trigonal Ba2PbTe3 (P-3m1, #164), +2% biaxial strain in the (0001) plane
functional: HSE
unit cell dimension a: 4.957 Å
c lattice constant: 11.64 Å
ρ: 5.795 g/cm³
average nearest-neighbor distance: 3.433 Å
minimum first-shell coordination distance d_min of Te: 3.357 Å
longest Te–neighbour distance in the first coordination sphere: 3.515 Å

monoclinic Sr2Pt6Si (C2/m, #12), -1.5% uniaxial strain along [100]
functional: r²SCAN
unit cell dimension a: 9.689 Å
unit-cell parameter b: 5.713 Å
c lattice constant: 6.208 Å
ρ: 13.70 g/cm³
average nearest-neighbor distance: 2.581 Å
minimum first-shell coordination distance d_min of Pt: 2.432 Å

trigonal W3S2Se2Te2 (P3m1, #156), P3m1 order with 8% unlike pairs
functional: r²SCAN+D3(BJ)
unit cell dimension a: 3.328 Å
c lattice constant: 20.33 Å
ρ: 8.760 g/cm³
average nearest-neighbor distance: 2.524 Å

monoclinic LuBiO4 (P21/c, #14), -1% uniaxial strain along [001]
functional: HSE
unit cell dimension a: 7.708 Å
unit-cell parameter b: 5.383 Å
c lattice constant: 7.587 Å
ρ: 9.520 g/cm³
average nearest-neighbor distance: 2.086 Å
minimum first-shell coordination distance d_min of Bi: 2.037 Å

Bi2Sb2STe5, sheet
functional: GGA-PBEsol
unit cell dimension a: 4.216 Å
unit-cell parameter b: 7.301 Å
average nearest-neighbor distance: 2.958 Å
distance between the outermost atomic planes: 7.428 Å

orthorhombic Ag2GeS3 (Cmc21, #36), -1.2% uniaxial strain along [010]
functional: HSE
unit cell dimension a: 12.02 Å
unit-cell parameter b: 6.972 Å
c lattice constant: 6.460 Å
ρ: 4.720 g/cm³
average nearest-neighbor distance: 2.309 Å
minimum first-shell coordination distance d_min of Ag: 2.535 Å
observed: Ag2GeS3 (Cmc21): a = 11.79, b = 7.075, c = 6.342 Å (powder XRD refinement, on the paper's own axes); unstrained Ag2GeS3 (orthorhombic, Cmc21): density 4.828 g/cm³ (calculated from lattice parameters, X-ray)

orthorhombic BaSrAl4S8 (C222, #21)
functional: HSE
unit cell dimension a: 5.926 Å
unit-cell parameter b: 10.78 Å
c lattice constant: 10.86 Å
ρ: 2.823 g/cm³
average nearest-neighbor distance: 2.384 Å
minimum first-shell coordination distance d_min of Sr: 3.138 Å

C7F5N (Pc)
functional: HSE06+D3
unit cell dimension a: 3.801 Å
unit-cell parameter b: 6.510 Å
c lattice constant: 13.99 Å
ρ: 1.859 g/cm³
average nearest-neighbor distance: 1.303 Å
conventional unit-cell parameter β: 94.56 degrees

monoclinic Ta4ReTe10 (Cm, #8), +1% biaxial strain in the (001) plane
functional: r²SCAN+rVV10
unit cell dimension a: 20.44 Å
unit-cell parameter b: 3.690 Å
c lattice constant: 10.88 Å
ρ: 8.899 g/cm³
average nearest-neighbor distance: 2.754 Å
minimum first-shell coordination distance d_min of Re: 2.692 Å

trigonal Mg6Rh2Pt (P-3m1, #164)
functional: r²SCAN
unit cell dimension a: 4.506 Å
c lattice constant: 8.493 Å
ρ: 6.079 g/cm³
average nearest-neighbor distance: 2.656 Å
minimum first-shell coordination distance d_min of Pt: 2.551 Å
longest Pt–neighbour distance in the first coordination sphere: 2.718 Å

AlBiS (Cmc21), -2% biaxial strain in the (001) plane
functional: r²SCAN
unit cell dimension a: 3.383 Å
unit-cell parameter b: 15.11 Å
c lattice constant: 6.282 Å
ρ: 5.544 g/cm³
average nearest-neighbor distance: 2.419 Å
minimum first-shell coordination distance d_min of Al: 2.261 Å

tetragonal CeRu2As2 (I4/mmm, #139), -1% biaxial strain in the (001) plane
functional: GGA-PBEsol
unit cell dimension a: 4.101 Å
c lattice constant: 10.32 Å
ρ: 9.416 g/cm³
average nearest-neighbor distance: 2.566 Å
minimum first-shell coordination distance d_min of Ru: 2.412 Å
longest Ru–neighbour distance in the first coordination sphere: 2.412 Å
observed: unstrained CeRu2As2 (I4/mmm): a = 4.17, c = 10.387 Å (300 K, powder XRD)